Simulation summary

With PBE+D3(BJ), we obtain for TaWSe4 in P-6m2 (+0.75% uniaxial strain along [11-20]) a volume of 20 Å3/atom.
With DFT (LDA), we obtain for In2AlSb3 in P3m1 a volume of 32 Å3/atom.
Calculations on wurtzite ZnS in P63mc with DFT (PBE) yield a volume of 20 Å3/atom. Measurements on it find a volume of 19.81 Å³/atom (diffraction).
Calculations on Na2H2SbCl in Pm (at 4 GPa) with PET-MAD-S 1.6 (machine-learned potential) yield a volume of 18 Å3/atom.
Calculations on ThAu in Cmcm (+1% biaxial strain in the (001) plane) with DFT (r2SCAN) yield a volume of 26 Å3/atom.
Calculations on PbSnSb2 in R3m with PBE+D3(BJ) yield a volume of 40 Å3/atom.
With DFT (PBE), we obtain for WVSiN in Pmm2 (remark: doubtful) a volume of 12 Å3/atom.
With vdW-DF-C09, we obtain for frankdicksonite (BaF2) a volume of 19 Å3/atom. Experimentally, it has a volume of 19.86 Å³/atom (diffraction).
With DFT (PBEsol), we obtain for LuYZrTa in Pmm2 (-2.25% biaxial strain in the (001) plane) a volume of 23 Å3/atom.
Calculations on TaPbSe2 in P-6m2 (at 3 GPa) with PET-MAD-S 1.6 (machine-learned potential) yield a volume of 24 Å3/atom. Measurements on TaPbSe2 (P-6m2) at ambient pressure find a volume of 23.96 Å³/atom (diffraction).
Calculations on SnSiGe2O8 in P-1 with MACE-MPA-0 (machine-learned potential) yield a volume of 10 Å3/atom.
With PET-OMat-S (machine-learned potential), we obtain for ZrPtNi2Si4 in Pm a volume of 15 Å3/atom.
With DFT (PBE), we obtain for Nb6Ni6C in Fd-3m a volume of 14 Å3/atom.
With MACE-MPA-0 (machine-learned potential), we obtain for Zn2AsBr in R-3m a volume of 21 Å3/atom.
Calculations on beta-Sn with PET-MAD-S 1.6 (machine-learned potential) yield a volume of 28 Å3/atom. When it is measured, the volume is 27.06 Å³/atom (298 K, diffraction).
With DFT (PBEsol), we obtain for TeMoO6 in P4/mmm a volume of 14 Å3/atom.